Calculations on monoclinic AgMgO4RbSn (space group P21/c, No. 14) with r²SCAN yield an incompressibility of 108 GPa.
With r²SCAN, we obtain for orthorhombic CaO4Y2 (space group Pnma, No. 62) an E_f of -3.62 eV atom⁻¹.
Calculations on orthorhombic Mg2N3P (100) (space group Cmc21, No. 36) (atoms: as cut) with r²SCAN+rVV10 yield an ionization potential (semilocal DFT) of 3.25 eV and an E_vac − E_CBM (semilocal DFT) of -1.03 eV.
With r²SCAN, we obtain for HfNb3C3 (space group Pm-3m) a shear modulus G of 106 GPa and a Young's modulus of 280 GPa.
Calculations on orthorhombic Ba3BiO5 (space group Pmn21, No. 31) with r²SCAN+rVV10 yield an E_f of -2.40 eV atom⁻¹.
With r²SCAN+rVV10, we obtain for monoclinic AgCd2GaS2Se2 (010) (space group Cm, No. 8) a valence band maximum below the vacuum level of 5.82 eV.
Calculations on V4Mn3Al (space group Im-3m) with r²SCAN yield a shear modulus G of 79 GPa and a Young's modulus of 183 GPa.
Calculations on tetragonal BaP2Ru2 (space group I4/mmm, No. 139) with r²SCAN yield a ρ of 6.69 g cm⁻³, an energy above the convex hull of competing phases of -240 meV per atom, a cohesive energy of 5.36 eV atom⁻¹ and a Fermi-level density of states of 0.32 per eV per atom.
With r²SCAN+D4, we obtain for trigonal BiLi2TeY (space group P-3m1, No. 164) a calculated minimum vertical gap between the valence and conduction bands of 1.69 eV.
Calculations on orthorhombic B6ErHoOs (231) (space group Pbam, No. 55) with r²SCAN+rVV10 yield a surface formation energy of 2.80 J m⁻².
Calculations on tetragonal SiZr3 (210) (space group P42/n, No. 86) with r²SCAN yield a surface formation energy of 1.96 J m⁻².
With HSE06, we obtain for rhombohedral HgIn2SSe3 (space group R-3m, No. 166) a calculated bandgap energy of 0.57 eV.
Calculations on rhombohedral F6NiSn (space group R-3, No. 148) with r²SCAN yield a V/N of 12.9 Å^3/atom. As measured, F6NiSn (R-3) has a volume of 13.18 Å³/atom (diffraction).
Calculations on interstitial H in LiY6Mg22 (space group R3m) with r²SCAN yield a single-atom hydrogen binding energy in the host of 0.86 eV, a partial atomic volume of a single added H atom of 0.2 Å^3 and a M_tot(host cell + one H atom) − M_tot(host cell) of 0.00 Bohr magnetons.
Calculations on tetragonal AcAl2 (101) (space group I41/amd, No. 141) with r²SCAN yield a surface formation energy of 1.09 J m⁻².
With HSE06, we obtain for cubic Al3La3O12Sc2 (space group Ia-3d, No. 230) a calculated minimum vertical gap between the valence and conduction bands of 5.36 eV, a ρ of 5.05 g cm⁻³ and an energy above the convex hull of competing phases of 9 meV per atom.
With r²SCAN+rVV10, we obtain for Ba2Sr2Sn3O10 (space group Cmce) a shear modulus G of 84 GPa and a Young's modulus of 211 GPa.
Calculations on monoclinic Ba2HfO12Sr2Zr3 (space group P21, No. 4) with r²SCAN yield a shear modulus G of 81 GPa and a Young's modulus of 207 GPa.
Calculations on orthorhombic O9Ta2Zn4 (100) (space group Pbcn, No. 60) with r²SCAN yield a surface formation energy of 0.92 J m⁻².
With r²SCAN+rVV10, we obtain for trigonal BaLa2O4 (space group P3m1, No. 156) an E_f of -3.45 eV atom⁻¹.
With r²SCAN, we obtain for Nb7Sb (space group I4/mmm) a V/N of 18.4 Å^3/atom.
With r²SCAN, we obtain for Ac2BeO4 (space group P21/c) a self-trapping energy for holes of 0.59 eV and a self-trapped hole (STH) level above Ev of 1.94 eV.
Calculations on tetragonal AgIn2Th4Zr (100) (space group I4/mcm, No. 140) with r²SCAN yield a workfunction of 3.13 eV.
With HSE06, we obtain for monoclinic sodium metaphosphate (NaPO3) (space group C2/c, No. 15) a calculated bandgap energy of 6.99 eV.